[DFT (r2SCAN)] SnSi5 [I-4m2], -1.5% uniaxial strain along [001]: lattice constant a = 3.986 angstrom, c lattice constant = 16.70 angstrom, ρ = 3.244 g/cm3, average nearest-neighbor distance = 2.403 angstrom, minimum distance from Sn to its nearest neighbors = 2.541 angstrom, maximum first-shell Sn–neighbour separation r_max = 2.541 angstrom
[DFT (r2SCAN)] LaNbO4 [I41/a], +1.6% biaxial strain in the (001) plane: lattice constant a = 5.493 angstrom, c lattice constant = 11.47 angstrom, ρ = 5.678 g/cm3, average nearest-neighbor distance = 1.977 angstrom, minimum distance from Nb to its nearest neighbors = 1.872 angstrom, maximum first-shell Nb–neighbour separation r_max = 1.872 angstrom [experiment: unstrained LaNbO4 (monoclinic, C2/c): density = 5.906 g/cm³ (powder, X-ray density, XRD unit cell)]
[DFT (r2SCAN)] monoclinic B5P2AsBi2 [C2], at 10 GPa: lattice constant a = 10.76 angstrom, b = 4.835 angstrom, c lattice constant = 7.607 angstrom, ρ = 7.190 g/cm3, average nearest-neighbor distance = 2.008 angstrom, minimum distance from Bi to its nearest neighbors = 2.266 angstrom
[DFT (r2SCAN)] tetragonal AlBAs2 [P-4m2], +1% biaxial strain in the (001) plane: lattice constant a = 3.696 angstrom, c lattice constant = 5.383 angstrom, ρ = 4.237 g/cm3, average nearest-neighbor distance = 2.234 angstrom, minimum distance from B to its nearest neighbors = 2.177 angstrom, maximum first-shell B–neighbour separation r_max = 2.177 angstrom
[DFT (r2SCAN)] tetragonal V4GaGe [P4/mmm]: lattice constant a = 3.153 angstrom, c lattice constant = 8.196 angstrom, ρ = 7.054 g/cm3, average nearest-neighbor distance = 2.582 angstrom
[hybrid DFT (HSE06)] tetragonal KNbO3: lattice constant a = 3.955 angstrom, c lattice constant = 4.146 angstrom, ρ = 4.610 g/cm3, average nearest-neighbor distance = 2.076 angstrom [experiment: a = 3.997 Å (tetragonal perovskite); KNbO3 (perovskite type): density = 4.62 g/cm³ (X-ray cell volume)]
[DFT (r2SCAN)] monoclinic Lu2BiAsO8 [C2], +2.4% biaxial strain in the (001) plane: lattice constant a = 7.379 angstrom, b = 11.30 angstrom
[DFT (r2SCAN)] orthorhombic VRh [Cmmm], +1.5% biaxial strain in the (100) plane: lattice constant a = 5.659 angstrom, b = 6.792 angstrom, c lattice constant = 2.830 angstrom, ρ = 9.395 g/cm3, average nearest-neighbor distance = 2.482 angstrom, minimum distance from V to its nearest neighbors = 2.324 angstrom
[DFT (r2SCAN)] rhombohedral ZrNb3C3 [R3m]: lattice constant a = 3.179 angstrom, c lattice constant = 31.22 angstrom, ρ = 7.401 g/cm3, average nearest-neighbor distance = 2.220 angstrom, minimum distance from Zr to its nearest neighbors = 2.276 angstrom, maximum first-shell Zr–neighbour separation r_max = 2.276 angstrom
[DFT (r2SCAN)] NaCl-type ScP: lattice constant a = 5.319 angstrom, ρ = 3.351 g/cm3, average nearest-neighbor distance = 2.660 angstrom, mean bond length at the P site for 6-fold coordination = 2.660 angstrom [experiment: a = 5.312 Å (NaCl type), density = 3.28 g/cm³ (X-ray)]
[DFT (r2SCAN)] tetragonal Hf3Cu2 [I4/mmm], at 4 GPa: lattice constant a = 3.197 angstrom, c lattice constant = 16.89 angstrom, ρ = 12.75 g/cm3, average nearest-neighbor distance = 2.733 angstrom
[DFT (r2SCAN)] tetragonal Ag2CdSe4 [I41/a], at 6 GPa: lattice constant a = 6.323 angstrom, c lattice constant = 14.67 angstrom, ρ = 7.291 g/cm3, average nearest-neighbor distance = 2.523 angstrom, minimum distance from Ag to its nearest neighbors = 2.580 angstrom, maximum first-shell Ag–neighbour separation r_max = 2.640 angstrom
[DFT (r2SCAN)] tetragonal Pt2Pd3Li [P4/mmm]: lattice constant a = 2.762 angstrom, c lattice constant = 11.34 angstrom, ρ = 13.75 g/cm3, average nearest-neighbor distance = 2.677 angstrom, mean bond length at the Li site for 12-fold coordination = 2.648 angstrom
[DFT-PBEsol] tetragonal Ge3Si5 [P-4m2], +1.2% biaxial strain in the (110) plane: lattice constant a = 3.907 angstrom, c lattice constant = 11.13 angstrom, ρ = 3.504 g/cm3, average nearest-neighbor distance = 2.393 angstrom, minimum distance from Si to its nearest neighbors = 2.375 angstrom, maximum first-shell Si–neighbour separation r_max = 2.408 angstrom
[DFT-PBEsol] orthorhombic Gd2MnFe2 [Immm], at 5 GPa: lattice constant a = 3.686 angstrom, b = 5.026 angstrom, c lattice constant = 8.788 angstrom, ρ = 9.815 g/cm3, average nearest-neighbor distance = 2.475 angstrom, minimum distance from Gd to its nearest neighbors = 2.822 angstrom
[DFT-PBEsol] monoclinic Mg3Pt6CoNi2 [C2/m]: lattice constant a = 7.880 angstrom, b = 7.175 angstrom, c lattice constant = 6.214 angstrom, ρ = 14.13 g/cm3, average nearest-neighbor distance = 2.648 angstrom, cell angle beta (conventional cell) = 108.2 deg
[DFT (r2SCAN)] MoRh2Si [P4/mmm]: lattice constant a = 2.777 angstrom, c lattice constant = 7.022 angstrom, ρ = 10.11 g/cm3, average nearest-neighbor distance = 2.529 angstrom, mean bond length at the Rh site for 13-fold coordination = 2.705 angstrom
[DFT (r2SCAN)] orthorhombic Ti2Ni2Ga [Cmmm]: lattice constant a = 3.836 angstrom, b = 12.40 angstrom, c lattice constant = 2.912 angstrom, ρ = 6.782 g/cm3, average nearest-neighbor distance = 2.441 angstrom
[DFT (r2SCAN)] CuSi2P3 [Cm]: lattice constant a = 6.432 angstrom, b = 11.03 angstrom, c lattice constant = 3.683 angstrom, ρ = 3.296 g/cm3, average nearest-neighbor distance = 2.235 angstrom, mean bond length at the Cu site for 4-fold coordination = 2.260 angstrom
[DFT (r2SCAN)] monoclinic Cd3ZnO4 [Pm]: lattice constant a = 5.603 angstrom, b = 3.491 angstrom, c lattice constant = 6.149 angstrom, ρ = 6.442 g/cm3, average nearest-neighbor distance = 2.078 angstrom, cell angle beta (conventional cell) = 90.40 deg
[r2SCAN+D3(BJ)] monoclinic PtS2Cl2 [C2/m]: lattice constant a = 13.43 angstrom, b = 3.593 angstrom, c lattice constant = 4.348 angstrom, ρ = 5.285 g/cm3, average nearest-neighbor distance = 2.231 angstrom, mean bond length at the Pt site for 6-fold coordination = 2.373 angstrom
[DFT (r2SCAN)] trigonal Zr3C2 [P-3m1], +0.75% biaxial strain in the (11-20) plane: lattice constant a = 3.365 angstrom, c lattice constant = 8.161 angstrom, ρ = 6.213 g/cm3, average nearest-neighbor distance = 2.286 angstrom, minimum distance from C to its nearest neighbors = 2.259 angstrom, maximum first-shell C–neighbour separation r_max = 2.407 angstrom
[r2SCAN+D3(BJ)] monoclinic WMo2S5Te [Cm]: lattice constant a = 13.02 angstrom, b = 3.229 angstrom, c lattice constant = 9.921 angstrom, ρ = 6.323 g/cm3, average nearest-neighbor distance = 2.432 angstrom, cell angle beta (conventional cell) = 123.3 deg
[DFT (r2SCAN)] A15 Mo3Sn [Pm-3n]: lattice constant a = 5.098 angstrom, ρ = 10.19 g/cm3, average nearest-neighbor distance = 2.624 angstrom, mean bond length at the Sn site for 12-fold coordination = 2.850 angstrom [experiment: a = 5.09 Å (A15)]
[hybrid DFT (HSE06)] open-framework Si (Si24) [Cmcm], -1% biaxial strain in the (010) plane: lattice constant a = 3.791 angstrom, b = 10.73 angstrom, c lattice constant = 12.56 angstrom, ρ = 2.190 g/cm3, average nearest-neighbor distance = 2.334 angstrom, minimum distance from Si to its nearest neighbors = 2.333 angstrom [experiment: Si (Cmcm): a = 3.818, b = 10.692, c = 12.637 Å (powder X-ray diffraction, on the paper's own axes); unstrained Si (Si24, Cmcm): density = 2.163 g/cm³]
[DFT-PBEsol] MnP-type WP [Pnma]: lattice constant a = 5.686 angstrom, b = 3.227 angstrom, c lattice constant = 6.224 angstrom, ρ = 12.49 g/cm3, average nearest-neighbor distance = 2.456 angstrom [experiment: a = 5.722, b = 3.243, c = 6.211 Å (MnP-type orthorhombic, 300 K, Pnma setting, powder X-ray diffraction, on the paper's own axes), density = 12.3 g/cm³ (MnP-type)]
[DFT (r2SCAN)] tetragonal YCuOSe [P4/nmm], at 7.5 GPa: lattice constant a = 3.806 angstrom, c lattice constant = 8.411 angstrom, ρ = 6.745 g/cm3, average nearest-neighbor distance = 2.332 angstrom, minimum distance from O to its nearest neighbors = 2.208 angstrom, maximum first-shell O–neighbour separation r_max = 2.208 angstrom [experiment: YCuOSe (tetragonal layered LaCuOS-type, P4/nmm) at ambient pressure: a = 3.879, c = 8.731 Å (powder XRD)]
[DFT-PBEsol] monoclinic Sc2GeTe4 [C2/m]: lattice constant a = 15.30 angstrom, b = 4.095 angstrom, c lattice constant = 7.122 angstrom, ρ = 5.578 g/cm3, average nearest-neighbor distance = 2.887 angstrom, cell angle beta (conventional cell) = 116.1 deg
[hybrid DFT (HSE06)] monoclinic SrSe2 [C2/c]: lattice constant a = 9.598 angstrom, b = 4.756 angstrom, c lattice constant = 8.865 angstrom, ρ = 4.613 g/cm3, average nearest-neighbor distance = 2.654 angstrom, mean bond length at the Sr site for 8-fold coordination = 3.203 angstrom
[DFT (r2SCAN)] cubic ZrNbV4 [F-43m], +0.5% uniaxial strain along [111]: lattice constant a = 7.226 angstrom, ρ = 6.830 g/cm3, average nearest-neighbor distance = 2.693 angstrom, minimum distance from V to its nearest neighbors = 2.542 angstrom, maximum first-shell V–neighbour separation r_max = 2.566 angstrom, mean ε_trans = -0.253 %
[DFT (r2SCAN)] InGa2AlN2As2 [Pm], at 6 GPa: lattice constant a = 6.276 angstrom, b = 3.502 angstrom, c lattice constant = 6.285 angstrom, ρ = 5.798 g/cm3, average nearest-neighbor distance = 2.097 angstrom, minimum distance from As to its nearest neighbors = 2.310 angstrom
[DFT (r2SCAN)] rhombohedral ZnPbF6 [R-3] (remark: doubtful: two programs disagree under PBEsol): lattice constant a = 5.172 angstrom [experiment: a = 5.21, c = 14.15 Å (LiSbF6 type, 298 K)]